Calculated properties

Calculations on YTaO4 in P-4m2 with PBEsol yield a cell volume per atom of 11 A^3/atom. Experiment gives YTaO4 (P2/c) a volume of 12.21 Å³/atom (diffraction).
With PBE, we obtain for an atomically thin sheet of VW2S5Se a nearest-neighbor distance averaged over all atoms of 2.401 angstrom, a thickness t measured between outermost atomic centres of 3.264 angstrom, a lattice parameter along the a axis of 3.208 angstrom, a cell parameter along the b axis of 16.75 angstrom and a ⟨d⟩ from the V site to its 6 NNs of 2.409 angstrom.
Calculations on TiNi4As2 in P4_2/mnm (+1.5% uniaxial strain along [110]) with PBEsol yield a cell volume per atom of 13 A^3/atom.
With GFN1-xTB (tight binding), we obtain for WMo2S6 in Cm (+3% biaxial strain in the (001) plane) an orientationally averaged effective hole mass (harmonic average) of 0.860 m₀, a strain energy of 18.95 meV per atom and an avg. in-plane stress (+ = tension) of 5.579 GPa.
With PBEsol, we obtain for MgScGaO4 in R3m a lattice parameter along the a axis of 3.299 angstrom, a length of lattice vector c of 25.05 angstrom, a crystal density of 4.283 g/cm^3, a nearest-neighbor distance averaged over all atoms of 1.971 angstrom, a distance from oxygen to the closest atom in its first coordination shell of 1.906 angstrom and a longest O bond length in the first coordination shell of 2.156 angstrom.
With PBE, we obtain for wurtzite GaAs in P63mc (-1.2% biaxial strain in the (0001) plane) a lattice parameter along the a axis of 4.001 angstrom, a length of lattice vector c of 6.700 angstrom, a crystal density of 5.171 g/cm^3, a nearest-neighbor distance averaged over all atoms of 2.464 angstrom, a distance from gallium to the closest atom in its first coordination shell of 2.464 angstrom and a longest Ga bond length in the first coordination shell of 2.492 angstrom. As measured, unstrained GaAs (F-43m) has a density of 5.32 g/cm³ (semi-insulating). As measured, unstrained GaAs (P63mc) has a = 3.989, c = 6.564 Å (powder).
Calculations on β-Mg3As2 in P-3m1 (-1% biaxial strain in the (10-10) plane) with PBEsol (remark: doubtful) yield a mean electronic dielectric constant ε_∞ of 11.16 and a n_avg (long-wavelength limit, mean over directions) of 3.341.
With PET-MAD-S 1.6 (machine-learned potential), we obtain for HfTi2MoN4 in P3m1 a cell volume per atom of 10 A^3/atom.
With GFN1-xTB (tight binding), we obtain for ordered Ge0.3Si0.7 in Cm (-2.4% uniaxial strain along [010]) a strain energy of 4.989 meV per atom and a uniaxial tensile stress (negative in compression) of -2.968 GPa.
Calculations on In4SnSiO10 in Amm2 with PBEsol (remark: without LO-TO splitting) yield a highest phonon wavenumber at q = 0 (without LO–TO splitting) of 798 cm⁻¹.
Calculations on Ge2STe in R3m (+0.5% biaxial strain in the (10-10) plane) with PBEsol yield a strain energy of 0.192 meV per atom and an avg. in-plane stress (+ = tension) of 0.415 GPa.
With LAK, we obtain for ErP2 in P6/mmm a calculated band-gap energy of 0.0 eV.
Calculations on an atomically thin sheet of TiSTe (+1.5% uniaxial strain in its plane, at right angles to a shortest lattice vector) with PBE yield a density of states within about 0.2 eV of the Fermi energy of 0.284 states/eV per atom.
Calculations on ordered ZnS0.5Se0.5 in P-4m2 with PBEsol yield a cell volume per atom of 21 A^3/atom.
Calculations on CaZrCo4Si4 in C2/m (-1.5% uniaxial strain along [010]) with LDA (remark: doubtful: the average over energy may be far from the value at the Fermi level itself, and can even change the other way) yield a density of states within about 0.2 eV of the Fermi energy of 0.552 states/eV per atom.
With PET-OMAD-S (machine-learned potential), we obtain for WSeO6 in P4/mmm a bulk modulus of 160 GPa.